First-principles data

| Formula | Space group | System | Method | Remark | Calculated minimum direct band gap [eV] | experimental value |
|---|---|---|---|---|---|---|
| ordered In0.5Ga1.5O3 | No. 146 | -2.4% biaxial strain in the (0001) plane | PBE0@PBE | - | 4.831 | In0.5Ga1.5O3 (alloy, monoclinic beta-Ga2O3 type (dominant), C2/m): band gap = 4.55 eV (film) |
| Ga2AlN3 | No. 186 | +1.12% shear strain between [0001] and [11-20] | PBE+D4 | - | 2.498 | Ga2AlN3 (alloy, P63mc): band gap = 4.09 eV (film, photoluminescence peak) |
| Ga2AlP3 | No. 119 | - | RPBE+D3 | - | 1.887 | - |
| cubic BaTiO3 | No. 221 | - | PW91 | - | 1.832 | band gap = 3.41 eV (thermal gap from high-temperature equilibrium conductivity (above 600 C), conductivity minimum vs PO2) |
| TiSnS2Se2 | P3m1 | on the lattice of HfSnS2Se2 | PBE+D3(BJ) | - | 0.360 | - |
| InGaS3 | - | sheet, on the lattice of InGaSe3 | DFT (PBE) | - | 0.801 | - |
| rock-salt RbBr | - | - | GLLB-SC | - | 8.466 | band gap = 7.2 eV (rock salt, mostly low-temperature values) |
| YTaO4 | No. 115 | - | GW (G₀W₀@LDA) | - | 4.430 | YTaO4 (C2/c): band gap = 5.0 eV (transmittance) |
| PbSnI6 | - | sheet | DFT-LDA | - | 0.925 | - |
| WZ AlAs | - | -3.6% uniaxial strain along [11-20] | GW (G₀W₀@PBE) | - | 2.394 | unstrained AlAs (F-43m): smallest direct gap = 3.13 eV (Gamma-Gamma) |
| Ti4N4SO | No. 8 | +3.38% shear strain between [001] and [010] | DFT (PBE) | - | 2.110 | - |
| Sn3Se4S2 | - | nanosheet, +1% uniaxial strain in its plane, at right angles to a shortest lattice vector | HSE06@PBE | - | 1.988 | - |
| MoSSe | P-6m2 | -1.6% uniaxial strain along [1-100] | GFN1-xTB (tight binding) | doubtful: it relaxed to a cell whose proportions differ from the given one's by over 8% | 0.631 | - |
| CuBr | - | sheet, on the lattice of CuI | HSE06 hybrid DFT | - | 3.209 | - |
| HfSi3C4 | No. 156 | at 5 GPa | HSE06@PBE | - | 2.113 | - |
| α-LiAlO2 | No. 166 | -0.5% biaxial strain in the (0001) plane | HSE06@PBE | - | 8.518 | - |
| Al2O3 | No. 148 | +1% uniaxial strain along [0001] | GW (G₀W₀@PBE) | - | 8.572 | unstrained Al2O3 (α (sapphire), R-3c): band gap = 8.8 eV |
| 10H-ZnS | - | +0.8% biaxial strain in the (10-10) plane | DFT (PBEsol) | - | 2.012 | unstrained ZnS (F-43m): band gap = 3.7 eV (295 K, optical transmission) |
| HfGeSi4N8 | No. 82 | - | HSE06@PBE | - | 3.892 | - |
| Ca2PbHfO6 | No. 87 | - | r2SCAN meta-GGA | - | 2.848 | - |
| S | No. 152 | - | DFT (PBE) | - | 2.466 | - |
| AlBN2 | No. 164 | - | PBE+D3(BJ) | - | 2.131 | - |
| SnS2 | Fd-3m | - | PBE+D3(BJ) | - | 1.210 | SnS2 (CdI2 type (C6), P-3m1): smallest direct gap = 2.88 eV (direct transition, optical absorption) |
| CdSnSi2O6 | No. 15 | +2.4% biaxial strain in the (001) plane, other dimensions held | HSE06@PBE | - | 3.974 | - |